First-principles data

Calculations on Y3Ga5O12 (yttrium gallium garnet) [Ia-3d] with r2SCANh yield a calculated band gap of 5.22 eV. Experimentally, Y3Ga5O12 (Ia-3d) has an optical gap of 5.5 eV (295 K, absorption onset). Calculations on rhombohedral RbGeI3 [R3m] with G0W0 with spin-orbit coupling yield a calculated band gap of 1.16 eV. With r²SCAN, we obtain for the (10-10) surface of Au2GaAlO4 [P-3m1] a surface formation energy of 0.94 J/m². With r2SCAN+U, we obtain for NaY8Mn7O24 [P-1] a D_calc of 5.55 g/cm³ and a DOS at the Fermi level of 0.03 per eV per atom. Calculations on Mg11ZnP4N4 [P1] with r²SCAN yield a net magnetization of 0.00 μB/atom. With r2SCAN+rVV10, we obtain for KLiSbH [P4/nmm] a formation enthalpy of -0.41 eV per atom. Calculations on KIr2Ge2 [I4/mmm] with r²SCAN yield a net magnetization of 0.00 μB/atom. With r²SCAN, we obtain for AgHf3Ti6S18 [P-3m1] an elastic shear modulus of 21 GPa and a Young's modulus (Y) of 52 GPa. Calculations on Fe22GaB6 [Fm-3m] with r²SCAN yield an atomic volume of 10.5 A^3/atom. With r²SCAN, we obtain for the Ta6FeIr(111) surface [Pm-3] a CH4 adsorption energy ΔE_ads in the molecular state from r2SCAN of -0.27 eV. Calculations on the Ba5SrMg2Si4O16(001) surface [P2/c] (alternative termination) with r²SCAN (remark: may be polar) yield a surface formation energy of 1.87 J/m². With r²SCAN, we obtain for SrLa2Ga2O7 [I4/mmm] a D_calc of 6.68 g/cm³, a formation energy ΔEcp relative to the most competing phases of 13 meV/atom and an energy of cohesion of 5.91 eV per atom.